Computed values

Calculations on Au2ZnSiSe2Te2 [C2] with B3LYP yield a calculated smallest direct gap of 2.465 eV.

With PBEsol+D3(BJ), we obtain for Mg3ZnSe2Te2 [C2] (remark: doubtful: it includes the strain energy of another functional's geometry) an excess enthalpy over a mechanical mixture of I-42d Zn$_{2}$SeTe and I-42d Mg$_{2}$SeTe of 8.316 meV atom⁻¹.

With HSE06, we obtain for LaGa6Zn [P4/mmm] a calculated VBM–CBM gap of 0.00 eV.

With MACE-MPA-0 (machine-learned potential), we obtain for hexagonal SrZnOTe [P6$_{3}$mc] (+0.75% equibiaxial strain in (10-10)) a strain-induced change in total energy of 0.622 meV atom⁻¹ and an average in-plane normal stress (+ tensile, − compressive) of 0.548 GPa.

With v2-sregTM, we obtain for rhombohedral ordered GeS$_{0.2}$Se$_{0.6}$Te$_{0.2}$ [R3m] a calculated smallest direct gap of 0.674 eV.

Calculations on fluorite-type NiSi$_{2}$ (strained +2.25% in shear between [110] and [001]) with HSE06 (remark: without LO-TO splitting) yield a top zone-centre optical mode of 343 cm-1.

Calculations on BaZnO2 [P3121] (-3.6% uniaxial strain along [0001]) with PBEsol yield a cell volume per atom of 16.2 A^3/atom. Experiment gives unstrained BaZnO2 (P3121) a volume of 17.00 Å³/atom (diffraction).

Calculations on monoclinic ordered Ba$_{0.5}$Sr$_{0.5}$Au$_{2}$AgZn$_{2}$ [C2/m] with PBEsol yield a cell volume per atom of 20.7 A^3/atom.

Calculations on trigonal LaAuMgSb$_{2}$ [P3m1] with HSE06 yield a frequency of the lowest Γ-point optical mode (negative values denote imaginary frequencies) of 50.35 cm-1.

Calculations on orthorhombic Zr$_{2}$CO [Pmma] with HSE06 yield an average DOS within approximately ±0.2 eV of the Fermi level of 0.208 states/eV per atom.

With LDA, we obtain for cubic SrSnF$_{6}$ [Fm-3m] a polycrystalline Poisson's ratio ν (Hill average) of 0.346.

With evGW@r2SCAN, we obtain for tetragonal ScKTe$_{2}$ [P-42$_{1}$m] a calculated smallest direct gap of 2.505 eV.